moissanite-6H (SiC) (+3% (11-20) biaxial strain) was studied in DD-RSH-CAM, where its calculated smallest direct gap equals 4.179 eV. As measured, unstrained SiC (cubic, F-43m) has a smallest direct gap of 6.0 eV (300 K). Ga4 N1 P3 (R3m) was studied in DFT-LDA (remark: doubtful: it includes the strain energy of another functional's geometry), where its formation energy equals -0.35 eV/atom. Within DFT-LDA, Co2 Mn1 Pb1 (Fm-3m) is found to have a formation energy of 0.30 eV/atom. ordered Ga₀.₂₅Al₀.₇₅Bi (P-4m2) (fixed GaAl₃Sb₄ cell) was studied in r2SCAN meta-GGA, where its calculated band gap equals 0.25 eV. Ca2Au2AsP (Cm) was studied in PET-OMAD-S (machine-learned potential), where its highest zone-centre vibration of the computed cell equals 331.8 cm⁻¹ and its energy of mixing from CaAuAs and CaAuP in the P-6m2 structure equals 0.291 meV/atom. Within AM05, Cl2 Cs1 (I4/mmm) is found to have a volume of 41.3 Å³/atom. Hg4 Mg1 S4 Se1 (R3m) was studied in MACE-MPA-0 (machine-learned potential) (remark: without LO-TO splitting), where its highest zone-center phonon frequency equals 325 cm-1. Mo5 Ta1 (Cmmm) was studied in optPBE-vdW, where its density of states within about 0.2 eV of the Fermi level equals 0.532 states/eV per atom. Within r2SCAN meta-GGA, As2 Eu1 Mg2 (P-3m1) (remark: without LO-TO splitting) is found to have a highest zone-center phonon frequency of 274 cm-1. Within DFT (PBEsol), Cd1 Hg3 Mg2 Sc6 (Cmmm) (remark: without LO-TO splitting) is found to have a highest zone-center phonon frequency of 281 cm-1. Within DFT-LDA, As1 Mo1 (P4/nmm) (fixed MoSi cell) (remark: without LO-TO splitting) is found to have a highest zone-center phonon frequency of 312 cm-1. Ge1 Pt1 (P2₁3) was studied in rMGGAC, where its calculated band gap equals 0.00 eV. Experimentally, Ge1 Pt1 (B31, Pnma) has a band gap of 0 eV (a metal, no gap). Within DFT (PBEsol), rhombohedral perovskite LaCuO₃ (under uniaxial strain of +2.4% in the [0001] direction) is found to have a volume of 11.4 Å³/atom. In experiments on unstrained LaCuO3 (R-3c), the volume is 11.54 Å³/atom (diffraction). Within DFT (PBEsol), Ag1 Cu1 O4 V2 (P-6m2) is found to have a volume of 10.8 Å³/atom. In4 S1 Sn2 Te1 (I-4) was studied in DFT (PBEsol), where its volume equals 33.1 Å³/atom. Within DFT (PBEsol), As2 Mo1 Si2 Ta1 (P4mm) is found to have a bulk modulus of 178 GPa. Within LAK, AuScS2 (R-3m) (remark: doubtful: it includes the strain energy of another functional's geometry) is found to have a formation energy of -1.50 eV/atom. Cl1 K1 O2 (C2/c) was studied in MACE-MPA-0 (machine-learned potential) (remark: doubtful: the cell is unstable against strain in DFT), where its bulk modulus equals 15 GPa. I2 Se2 Ti1 (C2/m) (fixed ZrSe₂I₂ cell) was studied in rVV10 (remark: without LO-TO splitting), where its highest zone-center phonon frequency equals 306 cm-1. C1 N2 Na2 (C2/m) was studied in DFT (PBEsol), where its formation energy equals -0.50 eV/atom. Within PET-MAD-S 1.6 (machine-learned potential), K2NaZnF6 (I4/m) (remark: doubtful; without LO-TO splitting) is found to have a highest zone-center phonon frequency of 503 cm-1. Within AM05, Ba6 S2 Se3 Te1 (C2/m) (remark: doubtful) is found to have a hole mass (harmonic mean over directions) of 0.522 m_e. Al3 Bi3 Cd3 S2 Se1 (Cm) was studied in HSE06 hybrid DFT, where its calculated band gap equals 0.25 eV. Within DFT (PBEsol), Ba2 Mg1 O6 Te1 (Fm-3m) is found to have a bulk modulus of 125 GPa. Within HISS+SOC, Ag2 Ba2 Br2 Se1 Te1 (P4mm) is found to have a bulk modulus of 33 GPa. Within DFT (PBEsol), Ge1 Mg4 N8 Si3 (P1) (under uniaxial strain of -1.2% in the [010] direction) (remark: without LO-TO splitting) is found to have a highest zone-center phonon frequency of 920 cm-1. Hg6 S2 Se5 Zn1 (R3m) (+3.38% shear, axes [0001] and [1-100]) was studied in r2SCAN meta-GGA, where its mean distance to the nearest neighbour equals 2.577 Å, its shortest distance from Zn to its first shell of neighbours equals 2.448 Å and its longest distance from Zn to its first shell of neighbours equals 2.554 Å. Within mBEEF, L10 FeCo (P4/mmm) is found to have a net magnetic moment of 2.40 μB/atom. Experiment gives FeCo (CsCl type (B2), Pm-3m) a saturation moment per atom of 2.35 μB (atomically ordered). Within r2SCAN+D3(BJ), Se4 Sn1 Te1 (C2/m) is found to have a hole mass (harmonic mean over directions) of 0.423 m_e. cubic perovskite SrFeO₃ (under uniaxial strain of +4.5% in the [001] direction) was studied in r2SCAN meta-GGA, where its density of states within about 0.2 eV of the Fermi level equals 0.154 states/eV per atom, its spin polarisation near the Fermi level equals 26.10 %, its largest spin moment on one atom equals 3.308 μB, its energy relative to the unstrained cell equals 12.20 meV/atom and its uniaxial stress, positive in tension equals 7.776 GPa. In the lab, unstrained SrFeO3 (perovskite, Pm-3m) shows an ordered moment of 2.7 μB (for Fe, 77 K, helical spin structure). Within DFT (PBEsol), PbZrO3 (Cm) is found to have a lattice constant a of 8.330 Å, a lattice constant b of 8.219 Å, a lattice constant c of 4.185 Å, a density of 8.032 g/cm³, a mean distance to the nearest neighbour of 2.110 Å and a β of the conventional cell of 90.59 °. As measured, PbZrO3 (Pbam) has a density of 8.3 g/cm³. Within DFT (PBEsol), Ag1 Au3 Pd4 (R-3m) is found to have a volume of 15.7 Å³/atom.